DFT results

r2SCAN+U gives rhombohedral ZnMnTi₂O₆ (space group R3, #146) an electron effective mass mn* (density of states) of 13 m0, an effective density of states in the conduction band at room temperature of 1.2e+21 cm^-3, an energy offset of the next same-spin conduction band of 0.01 eV, a hole effective mass mh* of 5.6 m0, a hole density-of-states effective mass of 6.5 m0 and an effective valence band density of states (300 K) of 4.2e+20 cm^-3.
r²SCAN predicts that Y2Co2AlSn3 (space group Cm) has a CIELAB lightness L* of 76, a CIELAB a* of 1, a CIELAB b* (+ yellow, − blue) of 0.00 and a CIELAB chroma C* of 1.
r2SCAN shifted to the HSE06 gap gives triclinic PtScF₆ (space group P1̄, #2) an optical absorption edge at 1 μm⁻¹ (direct transitions only) of 3.30 eV, a theoretical absorption edge offset above Eg of 0.11 eV, an optical absorption edge at 10 μm⁻¹ (direct transitions only) of 3.37 eV, an α_direct at λ = 589 nm of 0.00 per μm and an ideal solar cell efficiency for a 0.5 μm thick absorber with direct absorption only of 1.7 %.
Measurements on Sr4Ru3O10 (Cmce) find a Curie temperature of 105 K (by magnetisation measurements). Measurements on Sr4Ru3O10 (Pbam) find a Curie-Weiss temperature of 105 K (in the basal plane, Pauli susceptibility subtracted, field 0.1 T, magnetic susceptibility). r²SCAN predicts that orthorhombic Sr₄Ru₃O₁₀ (space group Cmce, #64) has a Curie temperature TC of 432 K, a magnetic transition temperature (MFA) of 743 K, a Weiss temperature of 734 K and a bandwidth of spin-wave excitations of 459 meV.